Simulation summary

orthorhombic Ni3B2 (space group Immm), uniaxial [001] strain of -2% / DFT-r2SCAN / a-axis length 3.101 Å / unit-cell parameter b 4.389 Å / unit cell dimension c 6.124 Å / crystal density 7.877 g cm⁻³ / mean distance to the closest neighbouring atom 1.977 Å / shortest Ni–neighbor distance in the first coordination shell 2.029 Å [measured: unstrained Ni3B2 (phase not stated): density 7.5 g/cm³ (pycnometric)]
orthorhombic KRbMnF5 (space group Pmmm) / DFT-PBEsol / largest single-site spin moment (m_max) 3.645 μB
monoclinic BiSeI (space group P2_1/m) / rev-vdW-DF2 / calculated min. direct gap 1.361 eV [measured: BiSeI (Pnma): smallest direct gap 1.39 eV (film, room-temperature photoluminescence peak)]
CS14 (space group R-3m), -1.5% biaxial strain in the (0001) plane / PET-OMAD-S+D3(BJ) (machine-learned potential) / volume per atom 22 Å³ per atom [measured: unstrained CS14 (R-3m): volume 25.30 Å³/atom (diffraction)]
triclinic Au4AlGa3O8 (space group P1) / DFT-HSE06 / calculated E_gap 1.0 eV
rhombohedral YAlCO (space group R-3m) / MS0 / calculated min. direct gap 1.476 eV
monoclinic TiPtS2Se2 (space group Pm) / HSE12s / calculated E_gap 0.9 eV
monoclinic WV2SnS8 (space group P2/m) / rVV10 / B0 42 GPa
Pb5STe4 (space group R-3m), +2.25% biaxial strain in the (11-20) plane / DFT-r2SCAN / calculated E_gap 0.8 eV
Ru3Co3Ni (space group I4mm), -4.5% biaxial strain in the (001) plane / HSEsol (remark: doubtful: the cells may be in different spin or electronic states, so their differences needn't come from the stated change) / spin polarisation near the Fermi level 6.83 %
trigonal Pt5SSe8Te (space group P3m1), (0001)-plane biaxial strain: +2.25%, cell clamped out of plane / r2SCAN+D3(BJ) / mean distance to the closest neighbouring atom 2.540 Å / shortest Pt–neighbor distance in the first coordination shell 2.477 Å / first-shell Pt bond distance (max.) 2.633 Å
triclinic C6H2B2F2Se4 (space group P-1) / PET-MAD-S 1.6+D3(BJ) (machine-learned potential) / VRH shear modulus G 5.43 GPa / Hill-averaged Young's modulus 13.75 GPa / Poisson's ratio from the Hill-averaged bulk and shear moduli 0.266
hexagonal Pd3Ni13 (space group P-6m2), P = 10 GPa / PET-OMat-S (machine-learned potential) / volume per atom 11 Å³ per atom
rhombohedral NaFeBi2O6 (space group R3) / DFT-PBEsol / density of electronic states g(E) within roughly 0.2 eV on either side of the Fermi level 0.310 states/eV per atom / spin polarisation near the Fermi level 69.03 % / largest single-site spin moment (m_max) 3.834 μB
tetragonal Pu2Pt2Ge (space group P4/mbm) / DFT-PBEsol (remark: not the ground state; without LO-TO splitting) / highest optical phonon frequency at Γ 159 1/cm
InGeP (space group R3m) / BLYP / density of electronic states g(E) within roughly 0.2 eV on either side of the Fermi level 0.299 states/eV per atom / mean Fermi velocity ⟨vF⟩ 7.632 10⁵ m/s
tetragonal WCr2PtC (space group P4/mmm), +1% (001) biaxial strain / PBEsol+DMFT / long-time d-shell moment in the paramagnet (maximum over sites) 0.933 μB / instantaneous d-shell moment (maximum over sites) 2.224 μB / ratio of the quasiparticle effective mass to the band mass 1.795
monoclinic Ge2SeTe (space group Cm) / r2SCANh / calculated E_gap 1.1 eV
rhombohedral Sr2TaZrO6 (space group R-3), lattice parameters set to Ca2TaZrO6 values / WC / density of electronic states g(E) within roughly 0.2 eV on either side of the Fermi level 0.198 states/eV per atom
rhombohedral Fe3Al3Si (space group R-3m) / DFT-PBEsol / volume per atom 12 Å³ per atom
rhombohedral Ba2BiSbO6 (space group R-3), +1% (0001) biaxial strain / DFT-PBEsol / calculated E_gap 1.8 eV
HfZr2TiO8 (space group C222), +1.5% biaxial strain in the (010) plane / DFT (LDA) / volume per atom 13 Å³ per atom
Co4ZnIn3 (space group P4/mmm) / PET-OMat-S (machine-learned potential) / volume per atom 14 Å³ per atom
HfZrVTe6 (space group Cm), spins alternating (001) planes / r2SCAN+D3(BJ) / volume per atom 29 Å³ per atom